When triclinic C₁₀H₆Cl₂AuI₄N₂ (P1̄) is calculated with r2SCAN+D3(BJ), the V/N is 17.8 Å³/atom. We ran DFT-HSE06 on trigonal Co₆IrGe₄ (P3m1) and found that its net magnetization is 0.85 Bohr magnetons per atom. When cubic PuSe (Pm3̄m) is calculated with optB86b-vdW, the spin polarization near EF is 91.54 % and the largest atomic spin magnetic moment is 5.621 μB. When trigonal VPtS₃Se (P3m1) (ferromagnetic configuration) is calculated with r2SCAN+D3(BJ), the density of states within about 0.4 eV of the Fermi energy is 0.351 states/eV per atom, the spin polarization near EF is 77.00 % and the largest atomic spin magnetic moment is 1.321 μB. When tetragonal CrNi₈ (I4/mmm) is calculated with PET-OMat-S (machine-learned potential), the formation energy from the elements is -0.01 eV per atom. When monoclinic MnAu₈Cu₂ (C2/m) is calculated with PET-OMat-S (machine-learned potential), the incompressibility is 132 GPa. When wurtzite AlAs (+2% [0001] uniaxial strain) is calculated with PBEsol+D3, the V/N is 23.2 Å³/atom. Experimentally, unstrained AlAs (F-43m) has a volume of 22.67 Å³/atom (diffraction). We ran BEEF-vdW on monoclinic AuSbSe (C2/m) and found that its density of states within about 0.2 eV of the Fermi energy is 0.206 states/eV per atom. We ran MACE-MPA-0 (machine-learned potential) on Sc4Sb2AsP (P-3m1) and found that its incompressibility is 74 GPa. We ran revTPSS on orthorhombic ordered GeS₀.₇₅Se₀.₂₅ (Pmm2) (remark: doubtful: it includes the strain energy of another functional's geometry) and found that its formation energy from the elements is -0.27 eV per atom. We ran rev-vdW-DF2 on monoclinic CaSnCl₄ (C2/m) (keeping the CaSnBr₄ lattice) and found that its direction-averaged hole mass mh (harmonic mean) is 1.483 m_0, its VRH shear modulus G is 4.26 GPa, its aggregate Young's modulus Y (VRH) is 9.64 GPa and its Poisson's ratio νH in the Hill approximation is 0.131. We ran DFT-r2SCAN on hexagonal CsAcSe₂ (P6₃/mmc) and found that its VRH shear modulus G is 17.08 GPa, its aggregate Young's modulus Y (VRH) is 43.30 GPa, its elastic constant C11 is 56.85 GPa, its elastic constant C12 is 21.27 GPa and its elastic constant C13 is 18.44 GPa. When cubic CsMgF₃ (Pm3̄m) (starting from the P4/mbm structure) is calculated with HSE06+BSE, the refractive index at λ = 589 nm from the Bethe–Salpeter equation is 1.633. When cubic ScIr₂In (Fm3̄m) is calculated with GW (G0W0@PBE), the calculated electronic band gap is 0.00 eV. When monoclinic LaAuSe₂ (Pc) is calculated with MACE-MPA-0+D3(BJ) (machine-learned potential) (remark: without LO-TO splitting), the highest optical phonon frequency at Γ is 249 1/cm. When monoclinic LaRuPbSi (P2₁/m) is calculated with DFT-r2SCAN, the V/N is 22.5 Å³/atom. We ran DFT-PBEsol on tetragonal V₂Pb (I4/mmm) and found that its density of states within about 0.2 eV of the Fermi energy is 0.679 states/eV per atom and its mean Fermi speed is 2.993 10⁵ m/s. We ran PBEsol+SOC on tetragonal Ti₄RhCo₃ (P4/mmm) and found that its calculated electronic band gap is 0.00 eV. We ran DFT-r2SCAN on orthorhombic Ag₂CrSe₂F (Pmmn) (ferromagnetic configuration) and found that its formation energy from the elements is -0.77 eV per atom. We ran DFT-PBEsol on rhombohedral LiFeC₂O₆ (R3̄) (remark: not the ground state) and found that its elastic constant C44 is 25.01 GPa, its largest atomic spin magnetic moment is 3.947 μB, its Poisson's ratio νH in the Hill approximation is 0.251, its polycrystalline longitudinal elastic wave velocity vl is 6.310 km s⁻¹, its aggregate shear-wave velocity VS is 3.639 km s⁻¹ and its Debye temperature derived from elastic moduli is 573.1 K. When tetragonal NaAgTlAlS₄ (I4̄) is calculated with DFT-HSE06, the calculated smallest direct gap is 2.432 eV and the direction-averaged hole mass mh (harmonic mean) is 1.261 m_0. When C7H3F2P (P21/m) is calculated with rVV10, the VRH shear modulus G is 3.43 GPa, the aggregate Young's modulus Y (VRH) is 9.27 GPa and the Poisson's ratio νH in the Hill approximation is 0.351. When hexagonal InGaS₃ (P6₁) ((0001) biaxial strain, ε = -1%) is calculated with DFT-HSE06, the calculated electronic band gap is 3.27 eV. In experiments on unstrained InGaS3 (P61), the band gap is 2.73 eV (imaging spectroscopic ellipsometry). We ran PET-MAD-S 1.6 (machine-learned potential) on trigonal AgCuF₆ (P312) and found that its VRH shear modulus G is 22.08 GPa, its aggregate Young's modulus Y (VRH) is 59.77 GPa, its elastic constant C11 is 91.24 GPa, its elastic constant C12 is 45.11 GPa, its elastic constant C13 is 57.03 GPa and its elastic constant C33 is 124.5 GPa. We ran DFT-HSE06 on orthorhombic CoFe₅ (Amm2) (keeping the CoNi₅ lattice) and found that its net magnetization is 2.68 Bohr magnetons per atom. When HfTa4Fe (C2/m) is calculated with DFT-HSE06 (remark: doubtful), the formation energy from the elements is 0.16 eV per atom. We ran DFT (LDA) on Ni3CuInBi (P-6m2) and found that its V/N is 14.2 Å³/atom. We ran HSEsol on rock-salt VN and found that its calculated electronic band gap is 0.00 eV. Experiment gives it a band gap of 0 eV (NaCl type, a metal, no gap). When hexagonal CsAcS₂ (P6₃/mmc) is calculated with SCAN+rVV10, the CBM effective mass is 0.56 m_0. When cubic AuAgZn₂ (Fm3̄m) is calculated with DFT-HSE06, the calculated electronic band gap is 0.00 eV. We ran WC on tetragonal BaPbTa₂S₆ (P4/mmm) (remark: doubtful: it includes the strain energy of another functional's geometry) and found that its formation energy from the elements is -1.07 eV per atom. When tetragonal BaLaFeNbO₆ (I4̄) is calculated with SCAN+rVV10, the formation energy from the elements is -3.06 eV per atom.